Computed values

Task: estimate the hybrid DFT (HSE06) result for LuLiTe<sub>2</sub> (P-3m1, trigonal).
Answer: heat of formation -1.47 eV/atom

Task: estimate the DFT (r2SCAN) result for the (110) surface of MnPd3Ga2 (P4/mmm) (6.6 Å film).
Answer: net spin moment 0.78 μB/atom

Task: estimate the DFT (PBEsol) result for a neutral Ir antisite on the Ni site (Ir<sub>Ni</sub>) (4-fold site) in Ni<sub>3</sub>IrY<sub>2</sub>As<sub>4</sub> (P-4m2, tetragonal) (30-atom cell).
Answer: D(E) averaged from about 0.4 eV below to about 0.4 eV above E<sub>F</sub> 0.424 states/eV per atom

Q: What does DFT (PBEsol) give for a neutral N antisite on the C site (N<sub>C</sub>) in NbTi<sub>5</sub>CN<sub>5</sub> (P3m1, trigonal) (48-atom cell, from the pure elements)?
A: The E<sub>f</sub> is -1.92 eV.

Q: What does DFT (PBEsol) give for a neutral Ag antisite on the Cl site (Ag<sub>Cl</sub>) (5-fold site) in AgCsCl<sub>3</sub> (I4/mmm, tetragonal) (40-atom cell, from the pure elements)?
A: The E<sub>f</sub> is 1.45 eV.

Q: What does DFT (r2SCAN) give for a (010) film of Ga3Al2NP4 (about 8 Å thick (on the ordered crystal's own axes), with As for the outermost P)?
A: The IP is 5.64 eV.

Q: What does PBEsol+DMFT give for the (10-11) surface of Co3Al4 (R-3m) (10.2 Å film)?
A: The highest long-lived on-site d-electron moment in the paramagnetic (PM) phase is 0.725 Bohr magnetons, the max. d-shell μ<sub>inst</sub> is 1.453 Bohr magnetons and the quasiparticle mass renormalization is 1.850.

Task: estimate the hybrid DFT (HSE06) result for a (010) slab of ZnSnCdO<sub>3</sub> (P2<sub>1</sub>/m, monoclinic) (8.8 Å film).
Answer: mean nearest-neighbour distance 2.026 Å, z<sub>max</sub> − z<sub>min</sub> of the slab's atomic positions 6.435 Å and shortest interatomic distance d<sub>min</sub> 1.885 Å

Q: What does DFT (r2SCAN) give for the (010) surface of InGeTe3 (P21/m) (6.4 Å film)?
A: The mean nearest-neighbour distance is 2.727 Å, the z<sub>max</sub> − z<sub>min</sub> of the slab's atomic positions is 5.317 Å and the shortest interatomic distance d<sub>min</sub> is 2.681 Å.

Q: What does r2SCAN+SOC give for Pt incorporated on the Pd sublattice (Pt<sub>Pd</sub>) (site 2 of 3) in Pd<sub>5</sub>Nb (C2/m, monoclinic) (5% Pt)?
A: The D(E) averaged from about 0.4 eV below to about 0.4 eV above E<sub>F</sub> is 0.740 states/eV per atom.

Q: What does r2SCAN-L give for the (100) surface of MgAl2GeN4 (I-42m) (11.3 Å film)?
A: The computed smallest direct gap is 0.169 eV.

Task: estimate the HSE06+D3(BJ) result for a 2D sheet of Nb<sub>2</sub>PdTe<sub>6</sub> (C2/m, monoclinic) (1 layer).
Answer: D(E) averaged from about 0.2 eV below to about 0.2 eV above E<sub>F</sub> 0.198 states/eV per atom

Task: estimate the DFT (r2SCAN) result for Si incorporated on the P sublattice (Si<sub>P</sub>) in trithorium tetraphosphide (I-43d, cubic) (1 in 16).
Answer: lattice parameter a 8.683 Å, mean dopant-site bond length (CN = 9) 3.090 Å and change in average atomic volume 0.284 %

Task: estimate the PET-MAD-S 1.6 (machine-learned potential) result for CsCl-type thorium monoantimonide.
Answer: mean atomic volume 29.1 Å3/atom
In the lab, ThSb (Fm-3m) shows a volume of 31.52 Å³/atom (diffraction).

Q: What does DFT (r2SCAN) give for a (001) slab of FeHfGe (I4/mmm, tetragonal) (19.7 Å film)?
A: The mean nearest-neighbour distance is 2.605 Å, the z<sub>max</sub> − z<sub>min</sub> of the slab's atomic positions is 17.84 Å and the shortest interatomic distance d<sub>min</sub> is 2.547 Å.

Task: estimate the DFT (PBEsol) result for Au incorporated on the Si sublattice (Au<sub>Si</sub>) in β-NaFeO2-type magnesium silicon nitride (25% Au) (remark: doubtful: the cells may differ in a second way, such as a distortion that only some of them made, so their differences needn't come from the stated change).
Answer: total spin moment per cell 0.276 Bohr magnetons and largest local magnetic moment (spin contribution) 0.059 Bohr magnetons